Calculations on TiRhPdIn (space group #216) with DFT (r2SCAN) yield a cell volume per atom of 16.0 Å^3/atom.
With DFT (r2SCAN), we obtain for Sc2PSe (space group #166) a cell volume per atom of 19.6 Å^3/atom.
With DFT (r2SCAN), we obtain for Mg2NiRh (space group P4/mmm) a cell volume per atom of 14.2 Å^3/atom.
Calculations on K2TlCuBr5 (space group Cmc21) with r2SCAN+U+rVV10 yield a cell volume per atom of 30.1 Å^3/atom.
Calculations on La6BiS4 (space group Cmcm) with r2SCAN+rVV10 yield a cell volume per atom of 28.2 Å^3/atom.
Calculations on Ta6VAl (space group #200) with DFT (r2SCAN) yield a cell volume per atom of 17.3 Å^3/atom.
With DFT (r2SCAN), we obtain for Mg4PdCu3 (space group #123) a cell volume per atom of 15.3 Å^3/atom.
With DFT (r2SCAN), we obtain for TiV6Al (space group #38) a cell volume per atom of 14.6 Å^3/atom.
With DFT (r2SCAN), we obtain for copper(I) hexafluoroarsenate (space group #163) a cell volume per atom of 12.6 Å^3/atom.
Calculations on CaLaCu2 (space group #225) with DFT (r2SCAN) yield a cell volume per atom of 23.0 Å^3/atom.
With DFT (r2SCAN), we obtain for LaZnAl (space group Ima2) a cell volume per atom of 23.1 Å^3/atom.
Calculations on Sc2GaGe2 (space group #71) with DFT (r2SCAN) yield a cell volume per atom of 18.6 Å^3/atom.
With DFT (r2SCAN), we obtain for Ti4AgN2 (space group #63) a cell volume per atom of 12.8 Å^3/atom.
With DFT (r2SCAN), we obtain for Zr2Pd2In (space group #136) a cell volume per atom of 19.2 Å^3/atom.
With r2SCAN+U, we obtain for CrNbMoO6 (space group C2/c) a cell volume per atom of 10.9 Å^3/atom.
With r2SCAN+U, we obtain for Cs2UI4Br2 (space group #2) a cell volume per atom of 45.5 Å^3/atom.
Calculations on LiCoN (space group #62) with DFT (r2SCAN) yield a cell volume per atom of 10.1 Å^3/atom.
Calculations on La2Pd4Al5 (space group Fmmm) with DFT (r2SCAN) yield a cell volume per atom of 19.5 Å^3/atom.
With DFT (r2SCAN), we obtain for SrBeNpN3 (space group #11) a cell volume per atom of 14.5 Å^3/atom.
Calculations on ZrV3C (space group Pnma) with DFT (r2SCAN) yield a cell volume per atom of 13.0 Å^3/atom.
As measured, La2O(CN2)2 (C2/c) has a volume of 13.86 Å³/atom (diffraction). With DFT (r2SCAN), we obtain for La2O(CN2)2 (space group C2/c) a cell volume per atom of 13.9 Å^3/atom.
Calculations on Ta5Mn4Fe (space group #123) with DFT (r2SCAN) yield a cell volume per atom of 14.1 Å^3/atom.
Calculations on NaBi2OsO6 (space group R3) with DFT (r2SCAN) yield a cell volume per atom of 13.7 Å^3/atom.
With r2SCAN+rVV10, we obtain for Cs2NaAs (space group #194) a cell volume per atom of 39.0 Å^3/atom.